We ran LDA (VWN) on an atomically thin sheet of CuCl and found that its electron band mass is 0.50 m_0. We ran GGA-PBEsol on CoGe2 (#64) and found that its distance from Ge to its farthest first-shell neighbor is 2.980 Å. We ran PET-OMat-S (machine-learned potential) on Mg2TiSiO6 (R3) (-1.2% uniaxial strain along [11-20]) and found that its E(ε) − E(0) is 1.254 meV atom⁻¹ and its axial stress under uniaxial loading (tensile positive) is -3.475 GPa. In experiments on unstrained TiBaO3 (R3m), the highest zone-centre phonon is 522 cm⁻¹ (single crystal, Raman scattering). When rhombohedral TiBaO3 (#160) (biaxial ε_∥ = -1.2%, (0001) plane) is calculated with PET-OMat-S+D3(BJ) (machine-learned potential) (remark: without LO-TO splitting), the highest-frequency Γ mode without LO–TO splitting is 535 cm⁻¹. When VZrN2 (#164) is calculated with r2SCAN meta-GGA, the net spin moment is 0.36 μ_B/atom. When an atomically thin sheet of Sb2STe2 (both in-plane lattice constants changed by +0.75%) is calculated with HSE06@PBE, the calculated bandgap energy is 1.19 eV. As measured, unstrained FeSi (P213) has a shear modulus of 116.5 GPa (ultrasonic interferometry with synchrotron X-rays), a Young's modulus of 310 GPa, a C11 of 316.7 GPa (single crystal, 300 K), a C12 of 105.8 GPa (single crystal, 6.5 K, ultrasonic pulse-echo) and a C44 of 125.2 GPa (single crystal, 300 K). We ran SevenNet-l3i5 (machine-learned potential) on FeSi (#198) (constrained to the RuSi lattice) and found that its isotropic shear modulus μ (Hill approximation) is 41.75 GPa, its E_VRH is 89.56 GPa, its single-crystal elastic constant C11 is 66.18 GPa, its single-crystal elastic constant C12 is 19.30 GPa, its single-crystal elastic constant C44 is 61.41 GPa and its Poisson's ratio (Voigt–Reuss–Hill average) is 0.073. When In6AgNi5 (#47) ([100]–[010] shear strain: +1.5%) is calculated with r2SCAN meta-GGA, the calculated bandgap energy is 0.00 eV.